Computed values

Zr₂Ag (I4/mmm, No. 139) by B3LYP → volume 22.1 Å³/atom; vs experimental value: volume = 21.08 Å³/atom (diffraction)
CsGdCdSe₃ (Cmcm, No. 63) by vdW-DF3-opt2 → computed least direct gap 1.38 eV; vs experimental value: band gap = 2.6 eV (single crystal, (010) face)
spinel FeCr₂O₄ by B3LYP → volume 10.7 Å³/atom; vs experimental value: volume = 10.50 Å³/atom (diffraction)
C15 Laves phase CeIr₂ by MS2 → spin moment of Ce 0.00 μB
MnP-type NiSi by r²SCAN0 → bulk modulus 196 GPa; vs experimental value: bulk modulus = 165 GPa (powder, 300 K, synchrotron X-ray diffraction in a diamond anvil cell)
LiNiPO4 (Pnma) by revPBE (remark: the highest of several in any direction) → LO phonon at Γ 1093 cm⁻¹
GaCl₃ (C2/m, No. 12) by rev-vdW-DF2 → volume 29.1 Å³/atom; vs experimental value: volume = 29.31 Å³/atom (diffraction)
B2 TmCd by PBE → volume 25.3 Å³/atom; vs experimental value: volume = 24.21 Å³/atom (diffraction)
rock-salt CaO (Fm3̄m, No. 225) by HSEsol → static dielectric constant 13.4; vs experimental value: static permittivity = 11.8 (ceramic, at 1 MHz)
scheelite HfGeO₄ by r²SCAN0 → elastic constant C33 370 GPa, elastic constant C44 94.2 GPa, elastic constant C66 127 GPa
Mn5Si3O12 (Ia-3d) by r²SCAN+rVV10 (remark: in the listed cell's axes, as a mean over any domains of the calculated I4_1/a structure) → elastic constant C11 226 GPa, elastic constant C12 137 GPa, elastic constant C13 137 GPa, elastic constant C33 226 GPa, elastic constant C44 46.0 GPa, elastic constant C66 46.0 GPa
EuMnO3 (Pnma) by BEEF-vdW → lattice constant a 5.482 Å, lattice constant b 7.749 Å, lattice constant c 5.468 Å; vs experimental value: a = 5.866, b = 7.448, c = 5.34 Å (diffraction, on the paper's own axes)
lawrencite (FeCl₂) by r²SCAN+rVV10 → volume 21.1 Å³/atom; vs experimental value: volume = 21.91 Å³/atom (diffraction)
crednerite CuMnO₂ by LAK → lattice constant a 5.725 Å, lattice constant b 2.916 Å, lattice constant c 5.937 Å, cell angle β 104.21 degrees; vs experimental value: a = 5.592, b = 2.883, c = 5.892 Å (on the paper's own axes)
LiCu₃TiS₄ (P4̄3m, No. 215), r2SCAN-optimized structure by PBE0 → computed band gap 3.30 eV; vs experimental value: band gap = 2.23 eV (powder, diffuse reflectance)
NaSi₃BO₈ (P1̄, No. 2) by PBE0 → elastic constant C33 114 GPa, elastic constant C44 59.8 GPa, elastic constant C66 38.2 GPa
cubic perovskite KNbO₃ by BLYP → bulk modulus 166 GPa; vs experimental value: KNbO3 (perovskite, Amm2): bulk modulus = 138 GPa
wurtzite InN (P6₃mc, No. 186) by PET-OMat, Reuss's bound at 300 K, on a structure that the potential relaxed and DFT didn't → bulk modulus 115 GPa; vs experimental value: bulk modulus = 125.5 GPa (powder, x-ray diffraction in a diamond-anvil cell)
spinel CdIn₂O₄ by BLYP → computed band gap 0.83 eV
NbFeSb half-Heusler by B3LYP → computed band gap 1.65 eV; vs experimental value: band gap = 0.51 eV (at an unstated temperature, from high-temperature transport measurements)
CaSnSiO₅ (C2/c, No. 15) by r²SCAN+rVV10 → lattice constant a 6.657 Å, lattice constant b 8.893 Å, lattice constant c 7.134 Å, cell angle β 113.31 degrees; vs experimental value: a = 6.668 Å (X-ray diffraction, on the paper's own axes)
hexagonal CrH (P63/mmc) by r²SCAN+D3 → volume 7.6 Å³/atom
YNiSb (F-43m) by vdW-DF3-opt2 → formation energy -0.94 eV/atom
Fe₂As (P4/nmm, No. 129) by rVV10 → spin moment of Fe 2.43 μB; vs experimental value: ordered moment = 1.28 μB (for Fe, neutron diffraction)